Tl3BO3 in P63/m by r2SCAN meta-GGA -> DOS effective mass of electrons m_de 0.39 m0, electron effective mass in the lightest direction 0.35 m0, m*_e along the heaviest axis 0.49 m0, energy of the next band above the CBM at the same k-point, relative to the CBM 0.26 eV, density of states effective mass of holes m_dh 2.65 m0, minimum eigenvalue of the hole effective-mass tensor 1.21 m0
potassium thiocyanate in Ima2, no. 46 by r2SCAN meta-GGA (remark: without LO-TO splitting) -> ω_max(Γ) 2100 cm⁻¹
thorium titanate in C2/m, no. 12 by r2SCAN meta-GGA (remark: without LO-TO splitting) -> ω_max(Γ) 763 cm⁻¹; vs expt.: highest zone-centre phonon 765 cm⁻¹ (brannerite (monoclinic), ceramic, Raman spectroscopy)
Sr₂CdO₂Cl₂ in C2/m, no. 12 by r2SCAN meta-GGA -> atomic volume 21.7 Å^3/atom
NaVO2(OH)2 in Fdd2 by r2SCAN meta-GGA -> atomic volume 11.0 Å^3/atom
K₃CdAsTe in Pmc2₁, no. 26 by r2SCAN meta-GGA -> heat of formation -0.79 eV/atom
LaNiIrAl₅ in Imm2, no. 44 by r2SCAN meta-GGA -> density ρ 6.12 g cm⁻³, energy above the convex hull of competing phases 36 meV per atom, cohesive energy 4.96 eV/atom, total density of states (TDOS) at E_F 0.31 per eV per atom
CuPt-ordered GaAlAs₂ by HSE06 hybrid DFT -> theoretical band gap 1.63 eV
Li₃TbBi₂ in P-3m1, no. 164 by PBEsol, at 300 K with vibrations -> mean atomic volume at T = 300 K from the PBEsol functional with lattice vibrations 22.48 Å^3/atom; vs expt.: volume 22.48 Å³/atom (200 K, diffraction)
SrMg4Sb2Te2 in R-3m by r²SCAN+rVV10 -> heat of formation -0.92 eV/atom
ZnCl2 in I-42d by HSE06 hybrid DFT -> theoretical minimum vertical gap between the valence and conduction bands 5.49 eV
half-Heusler HfCoBi in F-43m by r²SCAN+rVV10 -> heat of formation -0.34 eV/atom
LaInH6 in R-3 by r²SCANh -> heat of formation -0.23 eV/atom
Cu₂ThTe₃ in Cmcm, no. 63 by r²SCAN+rVV10 -> atomic volume 25.1 Å^3/atom
BaSr in Pm-3m, no. 221 by r²SCAN, at 300 K with vibrations -> r2SCAN volume at 300 K including vibrational effects 61.95 Å^3/atom
TlAu(SO₄)₂ in C2/m, no. 12 by r²SCAN+rVV10 -> total magnetic moment per atom 0.00 μB per atom
C₂Se₂Cl₄ in C2/m, no. 12 by r²SCAN+D4 -> principal EFG component V_zz at Cl 38.83 10²¹ V/m², asymmetry parameter of the electric field gradient at the chlorine site 0.02, ³⁵Cl NQR frequency 38.36 MHz, ³⁵Cl NQCC 76.71 MHz
NaCuSe in P4/nmm, no. 129 by a learned potential, quasi-harmonic to first order, on a structure that the potential relaxed and DFT didn't -> MLIP-predicted CLTE at T = 300 K, averaged over the three axes 29.8 10⁻⁶/K, average Grüneisen parameter at 300 K from a machine-learning potential 1.90, thermal pressure coefficient αK_T at 300 K (MLIP) 4.08 MPa/K, MLIP-predicted coefficient of thermal expansion α_a at 300 K 34.6 10⁻⁶/K, linear thermal expansion coefficient along the b axis at 300 K from a machine-learned potential 34.6 10⁻⁶/K, α_c (300 K, MLIP) 20.1 10⁻⁶/K
KBeB3N4 in Pmm2, temperature: 300 by r2SCAN meta-GGA -> lattice thermal conductivity along the most conductive direction at 300 K (BTE, r2SCAN) 30.65 W m⁻¹ K⁻¹, direction-averaged phonon thermal conductivity of the isotopically pure crystal at 300 K from the Boltzmann transport equation with r2SCAN 23.40 W m⁻¹ K⁻¹, four-phonon (4ph) share of scattering among the phonons responsible for heat transport at 300 K from the Peierls–Boltzmann equation in r2SCAN 14 %, Λ_50 at 300 K (phonon BTE, r2SCAN) 20.2 nm
platinum dibismuthide in Fm-3m, no. 225 by r²SCAN+rVV10 -> fraction of incident solar radiation absorbed by a flat surface 35 %, localized surface plasmon resonance quality factor −ε_1/ε_2 at 800 nm 1.07
SrRh₂P₂ in I4/mmm, no. 139 by r2SCAN meta-GGA -> total density of states (TDOS) at E_F 0.577 per eV per atom
chromium silicon telluride in R-3, no. 148 by r²SCAN+rVV10 -> total magnetic moment per atom 0.60 μB per atom; vs expt.: saturation moment per atom 0.572 μB (single crystal, 2 K, SQUID magnetometry)
barium molybdate in I4₁/amd, no. 141 by r²SCAN, of the electrons alone, at long wavelengths -> real part of the refractive index 1.729, double refraction 0.115
KBe(CO3)F in P3 by HSE06 hybrid DFT -> theoretical minimum vertical gap between the valence and conduction bands 8.11 eV